DFT results

- Ni2PdPt (space group C2/m): PBE D(E) averaged from about 0.2 eV below to about 0.2 eV above E_F 1.436 states/eV per atom, mean Fermi velocity ⟨v_F⟩ 2.619 10⁵ m/s, spin polarization P close to the Fermi level -68.58 %, largest atomic spin magnetic moment 0.808 μ_B
- AgNi2Sn (space group Fm-3m): PBEsol atomic volume 14 Å^3/atom
- MgZn2O3 (space group Imm2): LDA computed E_g (direct) 1.327 eV [lab value: MgZn2O3 (alloy, P63mc): band gap = 3.99 eV (film, optical transmission)]
- Li16NbOP8Ta (space group R3), (0001) in-plane biaxial strain of +1%: PBEsol (remark: doubtful: the k-points may have missed a band edge, or a crossing of bands) hole eff. mass (directional harmonic avg.) 1.172 m0